Calculated properties

With HSE, we obtain for Mo₃GeSi₅ [Imm2] (remark: doubtful: it includes the strain energy of another functional's geometry) a formation energy of -0.48 eV/atom.
With r²SCAN, we obtain for Be₂MgZn₅S₈ [Amm2] a formation energy of -1.11 eV/atom.
With TM, we obtain for P2S3 [Pnma] (remark: doubtful: it includes the strain energy of another functional's geometry) a formation energy of -0.10 eV/atom. Experiment gives P2S3 (phase not stated) a formation enthalpy of -19.2 kcal/mol (relative to white phosphorus).
Calculations on WMoO₆ [Pm] with LDA (remark: doubtful: it includes the strain energy of another functional's geometry) yield a formation energy of -2.35 eV/atom.
Calculations on SrAuAg₂ [R3m] with GGA-PBEsol yield a formation energy of -0.31 eV/atom.
With r2SCAN+rVV10, we obtain for Si₇C₅Ge₂ [I4̄m2] (remark: doubtful: it includes the strain energy of another functional's geometry) a formation energy of 0.07 eV/atom.
Calculations on Ta₄TiRu₇ [P3m1] with PET-OMat-S (machine-learned potential) yield a formation energy of -0.15 eV/atom.
Calculations on HfZr₂Ga₂ [P4/mbm] with PET-OMat-S (machine-learned potential) yield a formation energy of -0.53 eV/atom.
With GGA-PBEsol, we obtain for RuCo3Cu4Au [Imm2] a formation energy of 0.23 eV/atom.
With LDA, we obtain for ZrSnS₄ [Imma] (remark: doubtful: it includes the strain energy of another functional's geometry) a formation energy of -1.02 eV/atom.
With HSE, we obtain for Zr4RhGa [I422] (remark: doubtful: it includes the strain energy of another functional's geometry) a formation energy of -0.57 eV/atom.
With BEEF-vdW, we obtain for Sc2Co3Cu2Au2 [Fmm2] (remark: doubtful: it includes the strain energy of another functional's geometry) a formation energy of -0.32 eV/atom.
Calculations on AgSn₂Se₃ [Immm] with r2SCAN-L (remark: doubtful: it includes the strain energy of another functional's geometry) yield a formation energy of -0.34 eV/atom.
Calculations on YScCu₂Ga₂ [P3̄m1] with r²SCAN yield a formation energy of -0.59 eV/atom.
Calculations on RbSrSb [P4/nmm] with rSCAN (remark: doubtful: it includes the strain energy of another functional's geometry) yield a formation energy of -0.93 eV/atom.
Calculations on Ta₃Nb₅N₈ [P6̄m2] with BEEF-vdW (remark: doubtful: it includes the strain energy of another functional's geometry) yield a formation energy of -1.04 eV/atom.
With GGA-PBEsol, we obtain for Hf₂Pt₂AlBi [I4̄2d] a formation energy of -0.87 eV/atom.
Calculations on Ta₂AuAl [I4/mmm] with HSE (remark: doubtful: it includes the strain energy of another functional's geometry) yield a formation energy of -0.28 eV/atom.
Calculations on Cu₂TeSe₃ [Cc] with HSE yield a formation energy of -0.14 eV/atom.
With r2SCAN+SOC, we obtain for ZrRuRhGa [F-43m] (remark: doubtful: it includes the strain energy of another functional's geometry) a formation energy of -0.84 eV/atom.
With MACE-MPA-0 (machine-learned potential), we obtain for Mg₃Au₂In₄ [C2/m] (remark: doubtful: it relaxed to a cell whose proportions differ from the given one's by over 8%) a formation energy of -0.25 eV/atom.
With PET-OMAD-S (machine-learned potential), we obtain for Pt₃B₂ [R3̄c] a formation energy of -0.23 eV/atom.
Calculations on Y4ScAu5 [P4/mmm] with GGA-PBEsol yield a formation energy of -0.85 eV/atom.
Calculations on roquesite (CuInS₂) with optB86b-vdW (remark: doubtful: it includes the strain energy of another functional's geometry) yield a formation energy of -0.58 eV/atom. When CuInS2 (I-42d) is measured, the formation enthalpy is -222 kJ/mol, or -0.574 eV per atom (give or take 0.034, from 902 to 1,110 K, by Knudsen-cell mass spectrometry).